compound & space group & case & method & remark & result & lab value \\
\hline
InF3 & R-3c, No. 167 & at 5 GPa & DFT-r2SCAN & - & calculated energy gap 5.1 eV & InF3 (R-3c) at ambient pressure: band gap 8.2 eV \\
BiSbSe3 & C2/m, No. 12 & - & DFT (LDA) & doubtful: it includes the strain energy of another functional's geometry & formation energy per atom -0.2 eV atom⁻¹ & - \\
B2 RuAl & Pm-3m & - & DFT-PBEsol & - & cell volume per atom 13 A^3/atom & volume 13.39 Å³/atom (diffraction) \\
HgZn3S4 & P3m1, No. 156 & +0.75% biaxial strain in the (0001) plane & PW91 & - & calculated energy gap 0.8 eV & - \\